Calculations on the (10-11) surface of MgGeO3 ilmenite (4.1 Å slab) with GW (G₀W₀@r²SCAN) yield a calculated electronic band gap of 5.81 eV. Experiment gives bulk MgGeO3 (Pbca) an optical gap of 5.68 eV (polycrystal, 295 K, diffuse reflectance).

With r²SCAN, we obtain for the (0001) surface of rhombohedral intermetallic Mg4PdAu2 in R-3m, rhombohedral (7.3 Å slab) a calculated electronic band gap of 0.00 eV.

With HSE, we obtain for the (1 1 1) surface of cubic magnesium rhodium carbide Mg2Rh6C in Fm-3m, cubic (4.5 Å slab) a calculated electronic band gap of 0.00 eV.

Calculations on Li10CuAgO8 in C2/m with GGA-PBEsol (remark: doubtful: two programs disagree under PBEsol) yield a calculated electronic band gap of 1.11 eV.

Calculations on tetragonal intermetallic V2WRh in P4/mmm, tetragonal with r²SCAN yield a calculated electronic band gap of 0.00 eV.

With GLLB-SC, we obtain for monoclinic beryllium magnesium zinc sulfide BeMg2ZnS4 in C2, monoclinic a calculated electronic band gap of 5.83 eV.

Calculations on the (1 1 0) surface of monoclinic cesium zinc bromide CsZnBr3 in C2/m, monoclinic (7.7 Å slab) with HSE yield a calculated electronic band gap of 5.17 eV.

With r²SCAN, we obtain for PdNiIn2 in Fm-3m a calculated electronic band gap of 0.00 eV.

With optB86b-vdW, we obtain for cubic francium niobium bromide Fr2NbBr6 in Fm-3m, cubic a calculated electronic band gap of 0.00 eV.

With r²SCAN+SOC, we obtain for the (0 0 1) surface of orthorhombic intermetallic LaRhSn2 in Cmcm, orthorhombic (9.2 Å slab) a calculated electronic band gap of 0.00 eV.

Calculations on orthorhombic tin zinc oxide Sn3ZnO4 in Amm2, orthorhombic with HISS yield a calculated electronic band gap of 1.59 eV.

Calculations on the (1 0 0) surface of monoclinic cesium calcium manganese chloride CsCaMnCl6 in C2, monoclinic (3.5 Å slab) with HSE12 yield a calculated electronic band gap of 2.67 eV.